crystal  symmetry  system  measured  functional  remark  result
C12H16CdN2S8  C2/m  -  -  r2SCAN+D3(BJ)  -  volume 13.6 A^3/atom
rhombohedral In$_{4}$O$_{9}$Sr$_{3}$  R32  -  -  EV93  -  effective mass of electrons 0.32 m_0
tetragonal GeIn$_{2}$Te$_{4}$  I-4m2  -  -  DFT (r2SCAN)  -  density ρ 6.294 g/cm³; average nearest-neighbor distance ⟨d$_{NN}$⟩ 2.924 angstrom; lattice parameter a 6.041 angstrom; unit-cell edge length c 11.75 angstrom; average distance from the In site to its 6 nearest neighbors 2.996 angstrom
triclinic C$_{24}$H$_{56}$BiI$_{9}$N$_{4}$  P-1  -  -  r2SCAN+SOC  doubtful: the cell may not be fully relaxed  effective mass of electrons 3.58 m_0
monoclinic S  P2$_{1}$/c  biaxially strained by -3.6% in the (100) plane  -  HSE03  -  computed minimum direct energy gap 3.065 eV
hexagonal Al$_{6}$CoGe$_{2}$  P-62m  P-62m ordered phase, 42% dissimilar pairs  -  DFT-PBEsol  -  volume 16.2 A^3/atom
Ca2TaIr4Si3  P-4m2  -  -  DFT-PBEsol  -  elastic tensor component C$_{33}$ 258.2 GPa; elastic tensor component C$_{44}$ 62.17 GPa; Poisson's ratio (Voigt–Reuss–Hill average) 0.330; longitudinal sound speed in the polycrystalline material 4.800 km/s; transverse elastic wave velocity in the polycrystal 2.418 km/s; Debye temperature from elastic constants 312.4 K
orthorhombic C$_{2}$H$_{3}$N  Cmc2$_{1}$  pressurized to 3 GPa  -  HSE06+D3  -  volume 8.4 A^3/atom
orthorhombic Al$_{4}$AsInP$_{4}$  Imm2  -  -  DFT-PBEsol  -  lowest ω$_{opt}$(Γ) (< 0 if imaginary) 59.28 1/cm
cubic In$_{2}$Pb  Fm-3m  -  -  WC+SOC  -  computed E$_{g}$ 0.00 eV
Pd  -  biaxially strained by -0.75% in the (111) plane  unstrained Pd (Fm-3m): band gap 0 eV (a metal, no gap)  DFT-PBEsol  -  computed E$_{g}$ 0.00 eV
monoclinic CdInLiSe$_{3}$  Cm  biaxially strained by +3% in the (010) plane, cell otherwise fixed  -  PBEsol+D3(BJ)  -  effective mass of electrons 0.14 m_0
monoclinic CdGePSb  Cc  P1 ordered phase, 67% dissimilar pairs  -  hybrid DFT (HSE06)  doubtful: it includes the strain energy of another functional's geometry  relative energy vs. I212121 ordering -28.32 meV/atom
orthorhombic Cl$_{3}$IO$_{8}$Rb$_{4}$  Imm2  uniaxial strain ∥ [010]: -1%  -  DFT-PBEsol  -  volume 20.1 A^3/atom
trigonal GeSeTa$_{2}$Te  P3m1  -  -  r2SCAN+rVV10  -  volume 22.4 A^3/atom
orthorhombic Nb$_{2}$O$_{6}$Pb  Pmma  -  Nb2O6Pb (changbaiite, R3m): refractive index 2.485 (at 589 nm, in the basal plane)  DFT (r2SCAN)  -  E$_{onset}$ (α = 10 μm⁻¹) 3.256 eV; reflectance at 589 nm 19.98 %; 589 nm refractive index 2.616; k at 589 nm 0.000; 193 nm refractive index 1.496; k at 193 nm 1.415
trigonal GeSi$_{4}$Sn$_{3}$  P3m1  biaxially strained by +1.6% in the (0001) plane, cell otherwise fixed  -  r2SCAN+D3(BJ)  -  computed E$_{g}$ 0.00 eV
tetragonal Cr$_{2}$Ge$_{2}$Sc  I4/mmm  biaxially strained by -1% in the (001) plane  -  hybrid DFT (HSE06)  -  density of electronic states g(E) within roughly 0.2 eV on either side of the Fermi level 0.249 states/eV per atom; maximum local spin moment 3.563 μ_B; strain energy E$_{s}$ 1.882 meV/atom; mean in-plane stress σ$_{∥}$ (positive = tensile) -1.777 GPa
tetragonal Pt$_{6}$SnTa  P4/mmm  keeping the TaPt$_{6}$Ga lattice  -  DFT-PBEsol  -  computed E$_{g}$ 0.00 eV
orthorhombic Cl  Pbca  pressurized to 6 GPa  Cl (Cmce) at ambient pressure: volume 28.86 Å³/atom (113 K, diffraction)  rVV10  doubtful: it relaxed to a cell whose proportions differ from the given one's by over 8%  volume 20.9 A^3/atom
cubic AlRh$_{2}$Ti  Fm-3m  -  -  LAK  -  computed E$_{g}$ 0.00 eV
orthorhombic AlMg$_{2}$Zn  Amm2  -  -  DFT-PBEsol  -  longitudinal sound speed in the polycrystalline material 5.308 km/s; transverse elastic wave velocity in the polycrystal 2.860 km/s; Debye temperature from elastic constants 359.0 K
orthorhombic CoFe$_{4}$Ni$_{3}$  Fmm2  -  -  DFT-PBEsol  not the ground state  density ρ 9.070 g/cm³; average nearest-neighbor distance ⟨d$_{NN}$⟩ 2.450 angstrom; lattice parameter a 4.907 angstrom; unit-cell parameter b 8.031 angstrom; unit-cell edge length c 8.519 angstrom; average distance from the Fe site to its 12 nearest neighbors 2.457 angstrom
cubic AsRh$_{4}$Sb$_{3}$Ti$_{4}$  P-43m  -  -  DFT-PBEsol  -  effective mass of electrons 0.62 m_0
hexagonal I$_{3}$Np  P6$_{3}$/m  -  -  hybrid DFT (HSE06)  not the ground state  volume 38.7 A^3/atom
rhombohedral CoNi$_{5}$Pt  R3m  -  -  PBEsol+DMFT  -  largest long-lived d-shell local moment in the paramagnetic state 1.307 μ_B; largest instantaneous d-shell moment m$_{inst}$ 1.791 μ_B; quasiparticle mass enhancement 1/Z 2.622
orthorhombic AsCdPbSb  I2$_{1}$2$_{1}$2$_{1}$  -  -  hybrid DFT (HSE06)  -  density of electronic states g(E) within roughly 0.2 eV on either side of the Fermi level 0.031 states/eV per atom
tetragonal Fe$_{3}$Mn$_{3}$NiPt  P4mm  -  -  PET-OMat-S (machine-learned potential)  -  elastic tensor component C$_{44}$ 113.3 GPa; Poisson's ratio (Voigt–Reuss–Hill average) 0.076; longitudinal sound speed in the polycrystalline material 4.030 km/s; transverse elastic wave velocity in the polycrystal 2.731 km/s; Debye temperature from elastic constants 388.6 K
Ba2Sr2Zn  I4/mmm  -  -  PET-MAD-S 1.6 (machine-learned potential)  -  G$_{Hill}$ 9.25 GPa; E$_{Hill}$ 22.89 GPa; elastic tensor component C$_{11}$ 31.76 GPa; elastic tensor component C$_{12}$ 3.56 GPa; elastic tensor component C$_{13}$ 9.49 GPa; elastic tensor component C$_{33}$ 22.54 GPa
monoclinic NiPdPt$_{2}$Zr$_{4}$  Pm  biaxially strained by +0.8% in the (001) plane  -  DFT-PBEsol  -  density of electronic states g(E) within roughly 0.2 eV on either side of the Fermi level 0.784 states/eV per atom; strain energy E$_{s}$ 1.113 meV/atom; mean in-plane stress σ$_{∥}$ (positive = tensile) 1.242 GPa
monoclinic Al$_{2}$Ga$_{2}$NP$_{3}$  Cm  biaxially strained by +1% in the (100) plane  -  hybrid DFT (HSE06)  -  effective mass of electrons 0.33 m_0
triclinic C$_{14}$H$_{22}$Cl$_{2}$Cu$_{2}$N$_{4}$O$_{2}$  P-1  pressurized to 2 GPa  C14H22Cl2Cu2N4O2 (P-1) at ambient pressure: volume 9.98 Å³/atom (293 K, diffraction)  r2SCAN+D3(BJ)  -  volume 8.3 A^3/atom